Ge15C in P1 by GFN1-xTB (tight binding) → near-Fermi-level density of states (DOS, window half-width ≈ 0.4 eV) 0.094 states/eV per atom
ScTe (scandium monotelluride) in P63/mmc, bromine-on-tellurium substitution (site 2 of 2), 1 in 16 by DFT-LDA → near-Fermi-level density of states (DOS, window half-width ≈ 0.4 eV) 0.623 states/eV per atom
ZrTa2WC4 in I-4m2 by LDA+SOC → near-Fermi-level density of states (DOS, window half-width ≈ 0.4 eV) 0.374 states/eV per atom
Pt3Ni5 in C2/m by r²SCAN → near-Fermi-level density of states (DOS, window half-width ≈ 0.4 eV) 0.959 states/eV per atom, spin polarization ratio near the Fermi energy -57.24 %, largest single-site spin moment (m_max) 0.931 Bohr magnetons
Y4SnN2S in P-6m2, neutral Y vacancy (site 1 of 2), 32-atom cell by GGA-PBEsol → near-Fermi-level density of states (DOS, window half-width ≈ 0.4 eV) 0.320 states/eV per atom
Ni2AuIn2 in P4/mbm by HSE → near-Fermi-level density of states (DOS, window half-width ≈ 0.4 eV) 0.343 states/eV per atom
CoPtCu4Al in Pm by DFT-LDA → near-Fermi-level density of states (DOS, window half-width ≈ 0.4 eV) 0.620 states/eV per atom, spin polarization ratio near the Fermi energy -34.26 %, largest single-site spin moment (m_max) 1.486 Bohr magnetons
RuAl6 in Cmcm, mercury-on-aluminum substitution (site 3 of 3), 1 in 24 by HSE → near-Fermi-level density of states (DOS, window half-width ≈ 0.4 eV) 0.219 states/eV per atom
VNi2Al3 in P4/mmm, neutral N interstitial, 24-atom cell by LAK → near-Fermi-level density of states (DOS, window half-width ≈ 0.4 eV) 0.456 states/eV per atom
Hf4Bi3Sb5 in Fmm2 by r²SCAN (remark: doubtful) → near-Fermi-level density of states (DOS, window half-width ≈ 0.4 eV) 0.336 states/eV per atom
Pb2TiNbO6 in P4/mmm, ruthenium-on-titanium substitution, 1 in 4 by r²SCAN → near-Fermi-level density of states (DOS, window half-width ≈ 0.4 eV) 0.161 states/eV per atom
HfZrN2 in P-6m2 by rMS-RPBEl → near-Fermi-level density of states (DOS, window half-width ≈ 0.4 eV) 0.248 states/eV per atom
YCoSb2 in P4/nmm, neutral cobalt vacancy, 32-atom cell by GGA-PBEsol → near-Fermi-level density of states (DOS, window half-width ≈ 0.4 eV) 0.599 states/eV per atom, spin polarization ratio near the Fermi energy -4.51 %, net magnetic moment of the simulation cell (spin only) 4.846 Bohr magnetons, largest single-site spin moment (m_max) 0.873 Bohr magnetons
Ca2Au3Zn4Al in C222, Ag substituting for Zn (site 1 of 3), 1 in 12 by GGA-PBEsol → near-Fermi-level density of states (DOS, window half-width ≈ 0.4 eV) 0.414 states/eV per atom
CaHf2Ni9 in R-3m, neutral hafnium vacancy, 36-atom cell by GGA-PBEsol → near-Fermi-level density of states (DOS, window half-width ≈ 0.4 eV) 1.073 states/eV per atom, spin polarization ratio near the Fermi energy -12.44 %, net magnetic moment of the simulation cell (spin only) 3.402 Bohr magnetons, largest single-site spin moment (m_max) 0.180 Bohr magnetons
Sn4SiGe3 in Pmm2, neutral tin vacancy (site 4 of 4), 32-atom cell by TM → near-Fermi-level density of states (DOS, window half-width ≈ 0.4 eV) 0.227 states/eV per atom
B2 ruthenium aluminide, gadolinium-on-ruthenium substitution, 6.25% Gd by optB88-vdW+U → near-Fermi-level density of states (DOS, window half-width ≈ 0.4 eV) 0.693 states/eV per atom, spin polarization ratio near the Fermi energy -0.36 %, net magnetic moment of the simulation cell (spin only) 7.032 Bohr magnetons, largest single-site spin moment (m_max) 6.910 Bohr magnetons
Ag4Sn3Se8 in R-3m by rev-vdW-DF2 → near-Fermi-level density of states (DOS, window half-width ≈ 0.4 eV) 0.303 states/eV per atom
Ba2AuIn4Ge3 in P-4m2, neutral indium-on-barium antisite, 30-atom cell by HSE → near-Fermi-level density of states (DOS, window half-width ≈ 0.4 eV) 0.319 states/eV per atom
NaCl-type indium monotelluride, strontium-on-indium substitution, 1 in 16 by DFT-LDA → near-Fermi-level density of states (DOS, window half-width ≈ 0.4 eV) 0.437 states/eV per atom
AuCuSn2 in P-1, Sb substituting for Sn (site 3 of 3), 1 in 12 by optPBE-vdW → near-Fermi-level density of states (DOS, window half-width ≈ 0.4 eV) 0.378 states/eV per atom
V3Pd5 in Cmmm, titanium-on-vanadium substitution (next to 8 Pd and 4 V), 1 in 12 by LDA (VWN) → near-Fermi-level density of states (DOS, window half-width ≈ 0.4 eV) 1.169 states/eV per atom
Sc6Ru6ZnGa17 in Fm-3m by GGA-PBEsol → near-Fermi-level density of states (DOS, window half-width ≈ 0.4 eV) 0.370 states/eV per atom
Bi2O2Te in I4/mmm, Y substituting for Bi, 1 in 10 by GGA-PBEsol → near-Fermi-level density of states (DOS, window half-width ≈ 0.4 eV) 0.048 states/eV per atom
Au6In3Sb2 in P21/c by r2SCAN+D3(BJ)-ATM → near-Fermi-level density of states (DOS, window half-width ≈ 0.4 eV) 0.307 states/eV per atom
Ga8N3P3Sb2 in Cm by r²SCAN → near-Fermi-level density of states (DOS, window half-width ≈ 0.4 eV) 0.086 states/eV per atom
NbWTi2O8 in Cmm2 by HSE → near-Fermi-level density of states (DOS, window half-width ≈ 0.4 eV) 0.160 states/eV per atom
A15 V3Al, germanium-on-aluminum substitution, 25% Ge by DFT-LDA → near-Fermi-level density of states (DOS, window half-width ≈ 0.4 eV) 1.464 states/eV per atom, net magnetic moment of the simulation cell (spin only) 0.001 Bohr magnetons, largest single-site spin moment (m_max) 0.000 Bohr magnetons
Zr3InC in C2/m, neutral Zr vacancy (15-fold site), 30-atom cell by WC → near-Fermi-level density of states (DOS, window half-width ≈ 0.4 eV) 0.694 states/eV per atom
HfCr2Al5 in C2/m by HSE → near-Fermi-level density of states (DOS, window half-width ≈ 0.4 eV) 0.380 states/eV per atom
GaAl4Se7 in Pmn21, neutral Al vacancy (site 1 of 2), 24-atom cell by r²SCAN (remark: doubtful: the average over energy may be far from the value at the Fermi level itself, and can even change the other way) → near-Fermi-level density of states (DOS, window half-width ≈ 0.4 eV) 0.224 states/eV per atom
Mg2Er in P63/mmc by mBEEF → near-Fermi-level density of states (DOS, window half-width ≈ 0.4 eV) 1.957 states/eV per atom, spin polarization ratio near the Fermi energy -58.24 %, largest single-site spin moment (m_max) 2.492 Bohr magnetons; vs experiment: ordered moment = 7.6 μB (for Er, 3.7 K, neutron powder diffraction)